Formula; Space group; System; Functional; Remark; Result; experiment
CaCu4Ge4La; C2/m, #12; -; PET-OMAD-S (machine-learned potential); -; cell volume per atom 17.3 Å^3/atom; -
Ba2O9SrTi3; P4mm, #99; neutral vacancy on the titanium sublattice (site 1 of 3), 30-atom cell; PBE; -; "mean outward NN displacement Δr around the defect 0.116 angstrom; largest displacement of a host atom 0.213 angstrom"; -
wurtzite AgBr; P63mc; (11-20) surface, 8.7 Å film; LDA; -; conduction band minimum below the vacuum level 5.00 eV; AgBr (Fm-3m): electron affinity = 3.5 eV (p-type)
FLi(001) surface; -; 17.6 Å film; HSE06+D3(BJ); -; theoretical electronic band gap 8.48 eV; bulk FLi (Fm-3m): band gap = 14.2 eV (single crystal, direct)
HfMoN2(11-20) surface; P-6m2, #187; 4.5 Å film; PET-OMAD-S (machine-learned potential); -; surface formation energy 1.77 J/m^2; -
Al8P3As5; R3m; neutral Al vacancy (site 8 of 8), 48-atom cell; PBE; doubtful: the moment doesn't fit the electron count, so bands are partly filled on this k-mesh; "M_tot per cell 1.211 μB; largest local magnetic moment (spin contribution) 0.259 μB"; -
HgPb3SeTe3(010) surface; Amm2, #38; 18.2 Å film; PBEsol; -; theoretical electronic band gap 0.45 eV; -
delafossite CuInO2; R-3m; Ge substituting for In, 1 in 7; PET-OMat-S (machine-learned potential); -; ΔE_sub 0.85 eV; -
Zr4PtPd3Si3Ge; Pm; -; PET-OMat-S (machine-learned potential); -; cell volume per atom 16.8 Å^3/atom; -
stishovite (SiO2); P42/mnm; neutral Si vacancy, 24-atom cell; PBE; doubtful: the moment doesn't fit the electron count, so bands are partly filled on this k-mesh; "M_tot per cell 3.294 μB; largest local magnetic moment (spin contribution) 0.535 μB"; -
SSeW; P-3m1, #164; neutral vacancy on the selenium sublattice (site 2 of 2), 36-atom cell; rev-vdW-DF2; -; "theoretical widest band gap in the vicinity of the Fermi level 0.780 eV; theoretical energy gap between occupied and unoccupied states 0.780 eV"; SSeW (P3m1): optical gap = 1.9 eV (film, 1 layer, 0 K, photoluminescence)
C3NbTa2(10-10) surface; P-3m1, #164; 10.8 Å film; LDA; -; work function φ 4.45 eV; -
orthorhombic B4Fe(010) surface; -; 5.3 Å film; r2SCAN+rVV10; doubtful: it includes the strain energy of another functional's geometry; surface formation energy 4.09 J/m^2; -
chalcopyrite GeP2Zn; -; -; PBE0@PBE; -; theoretical electronic band gap 2.49 eV; band gap = 2.2 eV (chalcopyrite, 0 K, direct)
AlGaIn2N4; P21, #4; iron-on-gallium substitution, 1 in 4; HSE06; -; "theoretical widest band gap in the vicinity of the Fermi level 1.917 eV; theoretical energy gap between occupied and unoccupied states 1.917 eV; M_tot per cell 5 μB; largest local magnetic moment (spin contribution) 3.727 μB"; -
TiW(010) surface; Cmmm, #65; 6.8 Å film; r2SCAN+rVV10; doubtful: it includes the strain energy of another functional's geometry; surface formation energy 2.94 J/m^2; -
AgBa6BiN2; P-6m2, #187; -; WC; doubtful: the cell and its end members may not have kept one structure; E_mix (ref. BiBa3N and AgBa3N, both P63/mmc) 23.81 meV atom⁻¹; -
Ba4O8PbSn; Cmmm, #65; -; PBE; -; me* 0.46 m0; -
HfO8TiZr2(010) surface; Cmmm, #65; 3.4 Å film; r2SCAN; -; work function φ 5.70 eV; -
CdMgO4Zn2; Pm, #6; -; PBEsol; -; cell volume per atom 13.5 Å^3/atom; -
Ga4SSeTe2; Pm, #6; -; PET-OMAD-S+D3(BJ) (machine-learned potential); -; cell volume per atom 24.8 Å^3/atom; -
Ge3N8Si3; Imm2, #44; -; PBE; -; "length of lattice vector a 5.692 angstrom; cell length b 5.716 angstrom; c-axis lattice parameter 8.068 angstrom; density ρ 5.241 g/cm^3; average nearest-neighbour interatomic distance 1.875 angstrom; average bond length from Ge to its 4 closest atoms 1.948 angstrom"; -
Ag2In2SeTe3; Fmm2, #42; -; PBEsol; -; average bond length from Se to its 4 closest atoms 2.624 angstrom; -
t-HfO2(100) surface; -; 10.8 Å film; PBE0@PBE; -; theoretical electronic band gap 6.37 eV; bulk HfO2 (phase not stated): band gap = 6.0 eV